Calculated properties

1. RbZn4P2As (space group P4/mmm, tetragonal): PBEsol mean atomic volume 20.7 Å3/atom
2. Ga6PAs3Sb2 (space group P3m1, trigonal): r2SCAN (remark: without LO-TO splitting) maximum zone-center phonon frequency (no LO-TO splitting) 352 1/cm
3. RbNa2H3 (space group Immm, orthorhombic): DD-RSH-CAM+SOC calculated E_gap 5.66 eV
4. K2CdSiO4 (space group I-4, tetragonal): PBEsol bulk modulus K 55 GPa
5. Cd3AlGa2Sb3Te3 (space group Cm, monoclinic): LDA (remark: doubtful: it includes the strain energy of another functional's geometry) enthalpy of mixing ΔH_mix from the R3m end members CdAlSbTe and CdGaSbTe 1.556 meV/atom
6. Au2In2Sb (space group P-3m1, trigonal), uniaxial strain ∥ [11-20]: -4.5%: PET-OMAD-S (machine-learned potential) mean atomic volume 23.2 Å3/atom
7. CdMg3ZnS2Te3 (space group Cm, monoclinic): SOGGA m_e* 0.16 m_0
8. ThSiSe (space group I4/mmm, tetragonal), applied [110]–[001] shear of +1.5%: HSE06 calculated E_gap 0.00 eV
9. Cs3KAu2P2 (space group Pm, monoclinic): r2SCAN average of the 2 shortest interatomic distances from the Au site 2.400 Å
10. Ir2Rh2Cu (space group Cm, monoclinic), P = 10 GPa: LDA mean atomic volume 12.8 Å3/atom
11. AcZn2VN4 (space group I-42m), -2% uniaxial strain along [001]: HSE06 calculated direct gap E_g,dir 2.613 eV
12. Ta2Pt2In (space group I4/mmm, tetragonal): r2SCAN mean atomic volume 17.8 Å3/atom
13. TiV3C4 (space group Pm-3m, cubic): PBEsol longitudinal wave velocity of the polycrystalline aggregate 10.31 km/s, v_t (polycrystal) 6.249 km/s, Θ_D (elastic) 988.4 K
14. In4GaAs4Sb (space group I-4m2, tetragonal): r2SCAN mean atomic volume 28.6 Å3/atom
15. NbRu2Al (space group Fm-3m, cubic), uniaxial strain ∥ [111]: +1.5%: AM05 mean atomic volume 14.5 Å3/atom; vs expt.: unstrained NbRu2Al (Fm-3m): volume = 14.43 Å³/atom (diffraction)
16. antifluorite Li2Te (space group Fm-3m, cubic): r2SCAN+D3(BJ) (remark: without LO-TO splitting) maximum zone-center phonon frequency (no LO-TO splitting) 314 1/cm
17. Sr5ZnO6 (space group C2/m, monoclinic): PBEsol mean atomic volume 15.7 Å3/atom
18. ScZr2Al (space group P4/mmm): PET-OMAD-S (machine-learned potential) C44 57.34 GPa, Poisson's ratio (Voigt–Reuss–Hill average) 0.309, longitudinal wave velocity of the polycrystalline aggregate 5.050 km/s, v_t (polycrystal) 2.656 km/s, Θ_D (elastic) 321.4 K
19. Pt3Sn2Pb (space group R32, rhombohedral): r2SCAN calculated density 13.61 g/cc, average nearest-neighbor distance 2.734 Å, unit-cell edge length a 7.270 Å, c lattice constant 16.47 Å, average distance from Sn to its 6 nearest neighbors 2.762 Å, average distance from Pb to its 6 nearest neighbors 2.834 Å
20. InCu3S2 (space group C2/m): PET-OMat-S (machine-learned potential) (remark: without LO-TO splitting) maximum zone-center phonon frequency (no LO-TO splitting) 317 1/cm
21. TaWMoP3 (space group R3, rhombohedral): vdW-DF-cx (remark: doubtful: it includes the strain energy of another functional's geometry) ΔH_f -0.71 eV atom⁻¹
22. C2FNO (space group P-1): HSE06+D3 calculated E_gap 6.06 eV
23. Na4H2O2BrCl (space group Pm, monoclinic): CAM-B3LYP (remark: without LO-TO splitting) maximum zone-center phonon frequency (no LO-TO splitting) 3829 1/cm
24. M-type LuTaO4 (space group C2/c, monoclinic), uniaxial strain ∥ [001]: -0.5%: PBEsol (remark: without LO-TO splitting) maximum zone-center phonon frequency (no LO-TO splitting) 811 1/cm